Computed values

[PBEsol] Cd2SiGeN4 (I-4), 3 + 3 superlattice: hole effective mass (harmonic mean over directions) = 1.024 m₀
[HSE06] ordered Mg0.75Zn0.25Se0.5Te0.5 (No. 25) (remark: doubtful): hole effective mass (harmonic mean over directions) = 0.430 m₀
[PBEsol] GaAgS2 (No. 156): hole effective mass (harmonic mean over directions) = 0.530 m₀
[HSE06] B4SbAsP2 (Pm), 1 + 1 superlattice: hole effective mass (harmonic mean over directions) = 0.317 m₀
[PBEsol] LiLaSrSTe2 (No. 63): hole effective mass (harmonic mean over directions) = 0.418 m₀
[TASK] ordered Ba0.5Sr0.5InSnH (No. 6), 1 + 1 superlattice: hole effective mass (harmonic mean over directions) = 0.095 m₀
[r2SCAN] Mg2Zn2S2SeTe (Pmm2), 1 + 1 superlattice: hole effective mass (harmonic mean over directions) = 0.627 m₀
[PBEsol] ordered GeHf0.5Zr0.5O3 (No. 6), 1 + 1 superlattice (remark: doubtful): hole effective mass (harmonic mean over directions) = 1.956 m₀
[LDA] tetragonal TiBaO3 (remark: doubtful): hole effective mass (harmonic mean over directions) = 1.139 m₀
[HSE06] 3R-AlCuO2 (remark: doubtful): hole effective mass (harmonic mean over directions) = 2.967 m₀ [experimental value: hole mass = 0.6 m_e (delafossite 3R, single crystal, in the basal plane, 300 K, ARPES)]
[PBEsol] ordered Cs0.5Rb0.5AgCdSe2 (No. 115), 1 + 1 superlattice: hole effective mass (harmonic mean over directions) = 1.014 m₀
[PBEsol] Ba2Ca4SeTe5 (C2/m): hole effective mass (harmonic mean over directions) = 0.344 m₀